Computed values

Ga₆P₂BiSb₃ (P3m1)
functional: SevenNet-0 (machine-learned potential)
remark: without LO-TO splitting
highest Γ-point phonon frequency: 322 1/cm

ordered Ga₀.₂₅Al₀.₇₅N (P4̄3m)
functional: DFT (PBEsol)
m_e*: 0.45 m_0

MgTaCu₄ (F4̄3m)
functional: DFT (PBEsol)
formation energy per atom: 0.09 eV atom⁻¹

B₃N₂P (Fmm2), at 1 gigapascals
functional: r2SCAN+D3(BJ)
median optical transition energy: 4.916 eV

VTaMnGe (F-43m), on the lattice of VCrMnGe
functional: r2SCAN meta-GGA
spin polarisation in the vicinity of the Fermi level: -0.86 %
maximum atom-resolved spin moment: 2.360 μ_B

C₁₈Cl₁₂ (C2/c)
functional: rVV10
m_e*: 2.25 m_0

CsNa4Cl5 (Immm)
functional: DFT (PBEsol)
formation energy per atom: -1.82 eV atom⁻¹

Nb₂Ru₅ (R3̄m)
functional: HSE06 hybrid DFT
computed bandgap: 0.00 eV

BaPtN (P42/mmc), +4.5% shear strain between [100] and [001]
functional: PET-OMAD-S (machine-learned potential)
strain energy E_s: 3.464 meV per atom
shear stress: 1.213 GPa

CaPbCu₄O₆ (Pmm2)
functional: DFT (PBEsol)
DOS near E_F (about ±0.4 eV): 0.312 states/eV per atom

Ag₁₂AuSb₃ (Fmm2)
functional: HSE06 hybrid DFT
mean atomic volume: 19.1 A^3/atom

V₂MoO₈ (Cmm2), ε_[100] = +0.75%, uniaxial
functional: r2SCAN meta-GGA
a-axis lattice constant: 3.682 Å
b: 19.17 Å
unit-cell parameter c: 4.057 Å
calculated density: 3.779 g/cm3
average nearest-neighbor distance: 1.732 Å
shortest Mo–neighbor distance in the first coordination shell: 1.703 Å
observed: V2MoO8 (Cmm2): a = 3.62, b = 19.4, c = 4.13 Å (diffraction, on the paper's own axes)

TaCrW₂C₃ (R3m)
functional: PET-OMat-S (machine-learned potential)
formation energy per atom: -0.12 eV atom⁻¹

LaLiF4 (P4/mmm)
functional: DFT (PBEsol)
calculated density: 4.431 g/cm3
average nearest-neighbor distance: 2.376 Å
a-axis lattice constant: 3.937 Å
unit-cell parameter c: 5.365 Å
average Li-site bond length (8 nearest neighbors): 2.374 Å

Os₄O₅ (Cmcm), with the lattice vectors of Fe₄O₅
functional: HSE06 hybrid DFT
computed bandgap: 0.00 eV

Lu4Sc2RhO12 (P1)
functional: MACE-MPA-0 (machine-learned potential)
bulk modulus K: 140 GPa

ZrSnSe₂Te₂ (P3̄m1), -1.5% equibiaxial strain in (0001)
functional: r2SCAN+rVV10
DOS near E_F (about ±0.2 eV): 0.270 states/eV per atom

Hf₅Mn₄Cu (P4/mmm), ε_[110] = -2.4%, uniaxial
functional: HSE06 hybrid DFT
computed bandgap: 0.00 eV

ordered Ba₀.₂₅Ca₀.₇₅S (Cmmm)
functional: HSE06 hybrid DFT
calculated density: 3.127 g/cm3
average nearest-neighbor distance: 2.895 Å
a-axis lattice constant: 8.353 Å
b: 11.79 Å
unit-cell parameter c: 4.161 Å
average Ba-site bond length (6 nearest neighbors): 3.055 Å

Cs₂CaZn₂S₄ (C2/m), ε_[010] = +1%, uniaxial
functional: r2SCAN+D3(BJ)-ATM
remark: doubtful
m_e*: 0.50 m_0

TaPdHg₂ (P4/mmm)
functional: AM05
mean atomic volume: 17.8 A^3/atom

K2NiF4-type dicalcium germanate
functional: SCAN
hole eff. mass (directional harmonic avg.): 1.282 m_0
median optical transition energy: 9.832 eV

BiInF₆ (R3̄)
functional: DFT-LDA
hole eff. mass (directional harmonic avg.): 2.165 m_0
arithmetic mean of the Voigt and Reuss shear moduli: 13.55 GPa
E_Hill: 37.99 GPa
elastic constant C11: 81.08 GPa
elastic constant C12: 56.24 GPa

Cs₂PdF₃Br (Amm2), (001) in-plane biaxial strain of -2.25%, no out-of-plane cell relaxation
functional: HSE12s
computed bandgap: 3.72 eV